| Compound | Symmetry | Case | Functional | Remark | Result | measured |
|---|---|---|---|---|---|---|
| TaNbRu | Fmm2 | - | DFT (r2SCAN) | - | density of states within about 0.4 eV of the Fermi energy 0.824 states/eV per atom; highest Gamma-point phonon wavenumber of the calculated cell 247.0 1/cm; mixing energy relative to Ta2Ru and Nb2Ru in the I4/mmm structure -1.607 meV per atom | - |
| TlO3Cl | R3m | - | SevenNet-l3i5 (machine-learned potential) | doubtful: it relaxed to a cell whose proportions differ from the given one's by over 8% | enthalpy of formation -0.31 eV/atom | TlO3Cl (phase not stated): formation enthalpy -134 kJ/mol, or -0.278 eV/atom (298 K) |
| Fe3MnCo2 | Cmmm | - | DFT (PBEsol) | doubtful | density of states within about 0.2 eV of the Fermi energy 1.176 states/eV per atom; electron spin polarization in an energy window around EF 4.08 %; polycrystalline shear modulus in the Voigt-Reuss-Hill approximation 145.7 GPa; Young's modulus (Voigt–Reuss–Hill average) 352.4 GPa; largest local spin magnetic moment μ_spin 2.203 μ_B; Poisson's ratio (Voigt–Reuss–Hill average) 0.209 | - |
| Sc3Ru2Al | P4/mmm | - | SG4 | without LO-TO splitting | highest phonon wavenumber at q = 0 (without LO–TO splitting) 328 1/cm | - |
| LaIrGa5 | P4/mmm | - | DFT (PBEsol) | - | C33 172.8 GPa; C44 58.97 GPa; Poisson's ratio (Voigt–Reuss–Hill average) 0.251; aggregate compressional wave velocity VP 4.518 km/s; polycrystalline shear wave velocity 2.605 km/s; Debye temperature from elastic constants 322.5 K | - |
| Rb2LuAgCl6 | Fm-3m | - | DFT (PBEsol) | without LO-TO splitting | highest phonon wavenumber at q = 0 (without LO–TO splitting) 307 1/cm | - |
| MgV2O6 | C2/m | -0.8% biaxial strain in the (010) plane | r2SCANh | - | cell volume per atom 12.6 A^3/atom | unstrained MgV2O6 (C2/m): volume 11.28 Å³/atom (diffraction) |
| B2NP | P-4m2 | at 2 GPa | MS2 | - | calculated min. direct gap 0.877 eV | - |
| HgGa4P4Te | R3m | - | DFT (r2SCAN) | - | cell volume per atom 22.6 A^3/atom | - |
| η-AuSn4 | Ccce | +1.6% uniaxial strain along [001] | hybrid DFT (HSE06) | - | softest optical mode frequency at q = 0 (negative if unstable) 31.60 1/cm | - |
| Sn4O | Pm-3m | - | hybrid DFT (HSE06) | - | softest optical mode frequency at q = 0 (negative if unstable) -208.8 1/cm | - |
| KAuSe2O8 | P-1 | - | DFT (r2SCAN) | doubtful: two programs disagree under PBEsol | b-axis length 5.715 angstrom; c-axis lattice parameter 9.020 angstrom | - |
| ZnYGaSe2STe | P1 | - | TASK | - | hole eff. mass (directional harmonic avg.) 0.554 m_e | - |
| ordered Hf0.5Ti0.5Se2 | P21 | - | MS0 | - | average electron effective mass 0.87 m_e | - |
| ScAgS2 | P-421m | - | DFT (PBEsol) | - | softest optical mode frequency at q = 0 (negative if unstable) 52.83 1/cm | - |
| tin(II) sulfide | P3m1 | +1.5% biaxial strain in the (0001) plane | hybrid DFT (HSE06) | - | calculated band gap Eg 0.66 eV | unstrained SnS (alpha-SnS, orthorhombic Pnma): band gap 1.05 eV |
| Sr4Au4As3P | Imm2 | -0.5% biaxial strain in the (001) plane | DFT (PBEsol) | - | cell volume per atom 24.7 A^3/atom | - |
| Hf2TaSe4Te2 | P3m1 | -1% uniaxial strain along [1-100] | r2SCAN+D3(BJ) | - | ⟨ε⊥⟩ 0.207 % | - |
| smithsonite (ZnCO3) | R-3c | at 3 GPa | DD-RSH-CAM | - | calculated band gap Eg 8.45 eV | - |
| VMo | P4/nmm | - | DFT (PBEsol) | - | compression modulus 239 GPa | - |
| LiCa2NS | P4/mmm | - | hybrid DFT (HSE06) | doubtful: it includes the strain energy of another functional's geometry | enthalpy of formation -1.28 eV/atom | - |
| RaS2 | C2/c | - | HISS | doubtful | average electron effective mass 0.49 m_e | - |
| pyrite-type GeN2 | Pa-3 | - | DFT (LDA) | - | cell volume per atom 8.4 A^3/atom | - |
| ordered K2Se0.5S2.5 | Cm | - | PET-MAD-S 1.6 (machine-learned potential) | - | polycrystalline shear modulus in the Voigt-Reuss-Hill approximation 11.45 GPa; Young's modulus (Voigt–Reuss–Hill average) 28.65 GPa; Poisson's ratio (Voigt–Reuss–Hill average) 0.252; aggregate compressional wave velocity VP 3.813 km/s; polycrystalline shear wave velocity 2.196 km/s; Debye temperature from elastic constants 240.0 K | - |